Simulation summary

compound; space group; case; theory; remark; result; lab value
Ti3AlN; Pm-3m; +3% uniaxial strain along [110]; LDA; -; uniaxial stress, positive in tension 3.567 GPa; -
monoclinic caustic soda; -; -; GW (G₀W₀@PBE); -; calculated smallest direct gap 5.626 eV; -
ordered In₀.₂₅Ga₀.₂₅Al₀.₅Sb; P1, no. 1; ordered Cm structure with 54% unlike-atom pairs; PBE; doubtful: it includes the strain energy of another functional's geometry; energy relative to the Cm order with 46% unlike pairs -0.007 meV/atom; -
ordered Ta₀.₂₅Nb₀.₇₅N; Pmm2, no. 25; (001) in-plane biaxial strain of -1%; PBEsol; -; "lattice constant a 2.926 Å; lattice constant b 5.463 Å; lattice constant c 5.152 Å; density 10.40 g/cm³; mean distance to the nearest neighbour 2.178 Å; shortest distance from Nb to its first shell of neighbours 2.176 Å"; -
Ca₄GaSb; R-3m, no. 166; -; PET-MAD-S 1.6 (machine-learned potential); -; lowest optical phonon at the zone centre (negative if imaginary) 73.49 cm⁻¹; -
InAl3B2N6; P3m1; -; LDA; -; hole mass (harmonic mean over directions) 0.720 m_e; -
Al₃P₂As; P3m1, no. 156; -; PBEsol; -; calculated smallest direct gap 2.251 eV; -
Li₂IrCd; F-43m, no. 216; -; PET-OMAD-S (machine-learned potential); -; volume 15 Å³/atom; -
KSrCO3F; P-6m2; +4.5% uniaxial strain along [0001], other dimensions held; HSE06@PBE; -; calculated band gap 5.8 eV; unstrained KSrCO3F (P-6m2): optical gap 6.36 eV (single crystal, UV transmission cut-off wavelength)
P₂Se; I4₁/amd, no. 141; -; PBEsol; -; "density 4.534 g/cm³; mean distance to the nearest neighbour 2.481 Å; lattice constant a 6.385 Å; lattice constant c 5.064 Å; mean distance from the P site to its 6 nearest neighbours 2.552 Å"; -
GeBi2Sb2Se7; P-3m1; -; GLLB-SC; -; calculated band gap 0.4 eV; -
Fe₆ZnSn; P2/m, no. 10; -; LDA; -; "density of states within about 0.2 eV of the Fermi level 0.657 states/eV per atom; spin polarisation near the Fermi level -27.01 %; largest spin moment on one atom 2.587 μB"; -
yttrium monoaluminate; Imma, no. 74; -; SevenNet-0 (machine-learned potential); -; lowest optical phonon at the zone centre (negative if imaginary) 105.8 cm⁻¹; -
ordered MoSe₁.₂₅Te₀.₇₅; P3m1, no. 156; -; PBE0@PBE; -; calculated smallest direct gap 1.982 eV; -
B20 MnSi; P213; +1.6% uniaxial strain along [111], other dimensions held; LDA; -; "mean distance to the nearest neighbour 2.254 Å; shortest distance from Mn to its first shell of neighbours 2.248 Å; longest distance from Mn to its first shell of neighbours 2.760 Å"; -
HfGe₂Si₃N₈; C2, no. 5; (001) in-plane biaxial strain of -2%; r²SCAN; -; mean electron mass 0.46 m_e; -